DFT results

Compound; Space group; System; Functional; Remark; Volume per atom [Å^3/atom]; measured
CCa2; Fm-3m; -; PBEsol; -; 19.9; -
InGa3O6; Cm; -; r2SCAN; -; 11.7; -
Pb6CdSTe6; R3m; -1% biaxial strain in the (0001) plane; PBEsol; -; 31.0; -
C2H6Zn; P2_1/c; at 8 GPa; rVV10; -; 7.1; -
PdPt4; C2/m; -; SevenNet-l3i5 (machine-learned potential); -; 15.6; -
MgV5O12; C2; -1% uniaxial strain along [100]; r2SCAN; -; 13.3; -
HfNb2P; Cmcm; at 20 GPa; BEEF-vdW; -; 15.9; -
Al6PAs5; R3; -; PBEsol; -; 22.5; -
GaGePt6; I-42m; -1.6% biaxial strain in the (001) plane; HSE06; -; 14.8; -
Fe3Ir2PdNi6; Pmm2; -; PBEsol; -; 11.7; -
NiRhTi4; P4/mmm; -2% biaxial strain in the (001) plane; PBEsol; -; 14.2; -
Cl5Cs2Tl; I4mm; -0.75% uniaxial strain along [110]; r2SCAN0; -; 36.6; unstrained Cl5Cs2Tl (Pnma): volume 32.49 Å³/atom (diffraction)
MoPt3Se8; C2/m; -; rev-vdW-DF2; -; 21.0; -
ClCuI; P-1; +1.5% uniaxial strain along [100]; rev-vdW-DF2; -; 25.9; -
mu-Co6Ta7; -; -; EAM (force field); -; 14.6; -
Bi2MgSn; Pmmn; -; r2SCAN; -; 29.1; -
Ag8In2PbSb4Sn; Cmmm; -; PBEsol; -; 22.4; -
ordered Ga0.2In0.6Al0.2N; R3m; -; SevenNet-0 (machine-learned potential); -; 14.1; -
Cd3La2Pt3; Amm2; -; optB88-vdW; -; 22.8; -
NiPt2Rh3; P3m1; -; PBEsol; not the ground state; 13.7; -
ordered Cd0.2Hg0.8Se0.6S0.2Te0.2; C222_1; -1% biaxial strain in the (010) plane; r2SCAN; -; 29.6; -
Bi2CaO6; P-31m; -; PBEsol; -; 14.8; -
MgPb2S3; Amm2; -; r2SCAN; -; 24.9; -
γ-Ni2O4Si; -; at 20 GPa; rigid-ion Morse (force field); -; 8.7; Ni2O4Si (Fd-3m) at ambient pressure: volume 9.30 Å³/atom (296 K, diffraction)